Calculated properties

Calculations on WZ InAs (in the InP lattice) with r2SCAN+D3(BJ) yield a calculated E_g of 0.79 eV. As measured, InAs (wurtzite, P63mc) has a band gap of 0.44 eV (nanostructure, 300 K, polarized photocurrent spectroscopy).